Task: estimate the hybrid DFT (HSE06) result for SrB₁₂H₁₂ (P31c, trigonal).
Answer: calculated smallest direct band-gap energy Eg,dir 7.15 eV

Q: What does r2SCAN+rVV10 give for Li2Si5O11 (Aem2)?
A: The calculated smallest direct band-gap energy Eg,dir is 6.10 eV.

Task: estimate the PBE0 result for CsSbCO₃F₂ (P1, triclinic).
Answer: calculated smallest direct band-gap energy Eg,dir 6.28 eV and D_calc 3.70 g/cm3

Q: What does hybrid DFT (HSE06) give for AgAlCl₄ (silver aluminum chloride) (Pc, monoclinic)?
A: The calculated smallest direct band-gap energy Eg,dir is 5.14 eV.

Task: estimate the hybrid DFT (HSE06) result for As₂Te₂IBr (P3m1, trigonal).
Answer: calculated smallest direct band-gap energy Eg,dir 1.37 eV

Task: estimate the hybrid DFT (HSE06) result for FeTeS (P2₁3, cubic).
Answer: calculated smallest direct band-gap energy Eg,dir 1.70 eV

Task: estimate the hybrid DFT (HSE06) result for BaCd₂As₂ (barium cadmium arsenide) (P6₃/mmc, hexagonal).
Answer: calculated smallest direct band-gap energy Eg,dir 0.60 eV
Measurements on BaCd2As2 (P-3m1) find a band gap of 0.73 eV (powder, photoluminescence).

Task: estimate the hybrid DFT (HSE06) result for Cs₂GeBrCl₃ (Imm2, orthorhombic).
Answer: calculated smallest direct band-gap energy Eg,dir 1.99 eV

Task: estimate the hybrid DFT (HSE06) result for cubic ZrBaO₃ (Pm-3m, cubic).
Answer: calculated smallest direct band-gap energy Eg,dir 4.98 eV
Experimentally, ZrBaO3 (Pm-3m) has a smallest direct gap of 4.86 eV (cubic perovskite, UV-visible transmittance).

Task: estimate the hybrid DFT (HSE06) result for Rb2TlPb3F9 (P31m).
Answer: calculated smallest direct band-gap energy Eg,dir 5.47 eV and calculated band gap with SOC 4.93 eV

Task: estimate the hybrid DFT (HSE06) result for NaLi₂Sb (sodium lithium antimonide) (Fm-3m, cubic).
Answer: calculated smallest direct band-gap energy Eg,dir 2.41 eV

Task: estimate the hybrid DFT (HSE06) result for NaCaTaS₄ (sodium calcium tantalum sulfide) (Pnma, orthorhombic).
Answer: calculated smallest direct band-gap energy Eg,dir 3.49 eV

Task: estimate the hybrid DFT (HSE06) result for Tl2SrCl4 (I4/mmm).
Answer: calculated smallest direct band-gap energy Eg,dir 4.57 eV

Task: estimate the hybrid DFT (HSE06) result for arsenopyrite-type RuSbTe (P21/c).
Answer: calculated smallest direct band-gap energy Eg,dir 1.57 eV
As measured, RuSbTe (P21/c) has a band gap of 0.5 eV.

Q: What does hybrid DFT (HSE06) give for SnTlTeBr (R3m, rhombohedral)?
A: The calculated smallest direct band-gap energy Eg,dir is 0.94 eV.

Task: estimate the hybrid DFT (HSE06) result for Na3Cu3O2Te (R-3m).
Answer: calculated smallest direct band-gap energy Eg,dir 1.51 eV